CuPaF6 in R-3; r²SCAN+rVV10; shear modulus of elasticity: 10 GPa; E-modulus: 27 GPa
Zn2Ge3O8 in P4332; r²SCAN; shear modulus of elasticity: 66 GPa; E-modulus: 175 GPa
Tb3P2S in Immm; r²SCAN+rVV10; shear modulus of elasticity: 68 GPa; E-modulus: 165 GPa
Ni8La15O32 in Cm; r²SCAN; shear modulus of elasticity: 71 GPa; E-modulus: 183 GPa
CeCaGe2 in Cmcm; r²SCAN+rVV10; shear modulus of elasticity: 45 GPa; E-modulus: 108 GPa
WNbTa in Fmm2; r²SCAN; shear modulus of elasticity: 57 GPa; E-modulus: 158 GPa; vs measured: WNbTa (bcc, Im-3m): Young's modulus = 316.7 GPa (film, nanoindentation)
CuSrSb in P63/mmc; r²SCAN; shear modulus of elasticity: 38 GPa; E-modulus: 92 GPa; vs measured: shear modulus = 35 GPa (polycrystal, 99% dense, 295 K, sing-around ultrasonics), Young's modulus = 85 GPa (polycrystal, 99% dense, 295 K, sing-around ultrasonics)
CuAl2-type NiTa2; r²SCAN; shear modulus of elasticity: 98 GPa; E-modulus: 258 GPa
manganese mononitride in F-43m; r²SCAN; shear modulus of elasticity: 38 GPa; E-modulus: 107 GPa
Ba2Pd5Au12 in R-3m; r²SCAN; shear modulus of elasticity: 30 GPa; E-modulus: 84 GPa
Ni7ZnBi16O48 in C2/m; r²SCAN+U; shear modulus of elasticity: 65 GPa; E-modulus: 171 GPa
Mn3VP4 in Pm, ISPIN = 1; r²SCAN; shear modulus of elasticity: 135 GPa; E-modulus: 332 GPa